First-principles data

Q: What does DFT-PBEsol give for Rb2Cu2TiS4 [P42/mcm]?
A: The average volume per atom is 22.2 A^3/atom.
As measured, it has a volume of 22.95 Å³/atom (153 K, diffraction).

Task: estimate the DFT-PBEsol result for YbFe₂O₄ [No. 166].
Answer: total magnetic moment per atom 0.06 μB/atom

Task: estimate the DFT-PBE result for CsTa3O6(SeO3)2 [P-3m1].
Answer: E_form -2.14 eV/atom

Task: estimate the BEEF-vdW result for blue bronze K₃Mo₁₀O₃₀.
Answer: compressional wave velocity vp 4.67 km/s, speed of sound (shear) 2.74 km/s and Debye temperature (ΘD) 331 K
Experimentally, K0.30MoO3 (alloy, C2/m) has a Debye temperature of 320 K (calorimetric, low-temperature specific heat).

Q: What does BEEF-vdW give for hcp hafnium [No. 194]?
A: The elastic stiffness c33 is 203 GPa, the elastic stiffness c44 is 55.5 GPa and the elastic stiffness c66 is 57.2 GPa.
In experiments on it, the C33 is 196.9 GPa (single crystal, 298 K), the C44 is 55.7 GPa (single crystal, 300 K) and the C66 is 51.9 GPa (hexagonal, single crystal, 298 K).

Q: What does r²SCAN-L give for orthorhombic germanium selenide?
A: The average volume per atom is 24.7 A^3/atom.
In experiments on GeSe (Pnma), the volume is 22.57 Å³/atom (diffraction).

Q: What does BEEF-vdW give for A15 trichromium silicide?
A: The total magnetic moment per atom is 0.00 μB/atom.

Task: estimate the G₀W₀@PBE result for rhombohedral boron carbide [No. 166] (on the r2SCAN structure).
Answer: calculated direct band gap 2.57 eV
Experiment gives it a band gap of 2.1 eV (rhombohedral, 298 K, listed as direct).

Q: What does DFT-HSE06 give for C14 ScMn2 [P63/mmc]?
A: The E_form is -0.01 eV/atom.

Q: What does DFT-HSE06 give for Ba₂B₁₀O₁₇ [No. 2] (remark: it relaxed far from the starting structure)?
A: The unit cell dimension a is 6.743 Å, the unit-cell parameter b is 10.008 Å, the c-axis length is 10.152 Å, the interaxial angle alpha is 75.62 °, the β angle is 82.70 ° and the γ is 72.43 °.

Task: estimate the PBE0 result for rock-salt MgS [Fm-3m].
Answer: calculated direct band gap 5.57 eV

Task: estimate the r²SCAN+D4 result for SrCd₂Sb₂ [No. 164].
Answer: average volume per atom 30.4 A^3/atom
In the lab, it shows a volume of 30.04 Å³/atom (diffraction).